Formula  Symmetry  Case  experiment  Theory  Remark  Result
coesite (SiO2)  -  -  density = 2270 kg/m³, or 2.27 g/cm³ (α tridymite), cohesive energy = 1853.9 kJ/mol (coesite, 298 K, enthalpy of atomisation from thermochemical data)  r2SCAN  -  D_calc 2.90 g cm⁻³; energy relative to competing phases 14 meV/atom; cohesive energy (E_coh) 6.46 eV per atom
CaFeSn3  Pm-3n  -  -  r2SCAN  -  net spin moment 0.00 Bohr magnetons per atom
Na2CdSiO4  I-42m  -  -  r2SCAN  -  ΔH_f -2.19 eV per atom
Cu2Ge3O8  C2/m  -  -  a test of r²SCAN+U's magnetic order (no splitting calculated)  not an altermagnet  HSE06-calculated average altermagnetic (AM) splitting of opposite-spin bands 0.000 eV
AlSiO2(BO3)  Pca21  -  -  r²SCAN+rVV10  -  net spin moment 0.00 Bohr magnetons per atom
Tm5OsTe4  C2/m  -  -  r²SCAN+rVV10  -  atomic volume 27.5 Å3/atom
Pd3P  Pmmn  -  Pd3P (Pnma): volume = 14.35 Å³/atom (diffraction)  the learned potential PET-MAD, at its own relaxed structure and not DFT's  -  mean atomic volume of the MLFF-optimized structure 15.03 Å3/atom; E_f (MLIP energies, MLIP-relaxed geometries) -0.393 eV per atom; energy relative to competing phases from a machine-learning potential at its own optimized geometries 126 meV/atom
Ba2FeCrO5  P4/nmm  -  -  r²SCAN+U  the magnetic order is undecided  maximum local magnetic moment 3.74 μ_B; magnetization 0.18 T; absolute spin polarisation at the Fermi level 100 %; E(lowest non-FM order) − E(FM) -81 meV per magnetic atom
Cr2GeC  R-3m  double counting: fixed, bands: r2scan, kelvin: 600  -  r²SCAN+DMFT at 600 K with a fixed double counting  -  proportion of states on the magnetic ions at the poorer edge of the DMFT band gap, defined as 0 if the gap is absent or set by a broad band 0.00 %
Lu2Mn3Ru  P63/mmc  -  -  r2SCAN  -  atomic volume 17.6 Å3/atom
HfIrSiTe6  P2/m  -  -  r²SCAN+rVV10  -  net spin moment 0.00 Bohr magnetons per atom
Cs12GaGe4NbS18  Cm  -  -  HSE06  -  computed E_g 2.80 eV
SrLaGe3  I-42d  -  -  r2SCAN  -  D_calc 5.41 g cm⁻³; energy relative to competing phases 21 meV/atom; cohesive energy (E_coh) 4.21 eV per atom; density of states at the Fermi level 0.31 per eV per atom
BaNi4O8  R-3m  -  -  r²SCAN+U  -  ΔH_f -1.25 eV per atom
CrVO4-type TiPO4  Cmcm  -  -  r²SCAN+U  -  modulus of rigidity 66 GPa; Young's modulus E 165 GPa
MgMo2N4  Pmma  -  -  r2SCAN  -  atomic volume 11.0 Å3/atom
Hf3Mn2RuO  F-43m  -  -  r2SCAN  -  modulus of rigidity 103 GPa; Young's modulus E 252 GPa
Li2AuSiO4  C2/c  -  -  r2SCAN  -  net spin moment 0.00 Bohr magnetons per atom
NiAl6  I4/mmm  no spin  -  r2SCAN  -  atomic volume 15.5 Å3/atom
SbO2  C2  -  Sb2O4 (phase not stated): formation enthalpy = -209.8 kcal/mol (calorimetry); SbO2 (Pna21): volume = 12.90 Å³/atom (diffraction)  a learned potential, on a structure that the potential relaxed and DFT didn't  -  MLIP-relaxed volume (no DFT relaxation) 16.42 Å3/atom; E_f (MLIP energy and geometry, not DFT-relaxed) -1.406 eV per atom; energy relative to competing phases from a machine-learning potential, on a geometry optimized with the potential but not with DFT 194 meV/atom
Ca3LaNiTi2N6  I4mm  -  -  r2SCAN  the magnetic order is undecided  maximum local magnetic moment 0.68 μ_B; magnetization 0.06 T; absolute spin polarisation at the Fermi level 95 %; E(lowest non-FM order) − E(FM) 0.0 meV per magnetic atom
MgZrAs2Se6  P-31m  -  -  r²SCAN+rVV10  -  computed E_g 0.36 eV
Bi3GaSe6  P21/m  -  -  r2SCAN  -  ΔH_f -0.48 eV per atom
HfW2O6  P21/c  -  -  r2SCAN  -  atomic volume 11.5 Å3/atom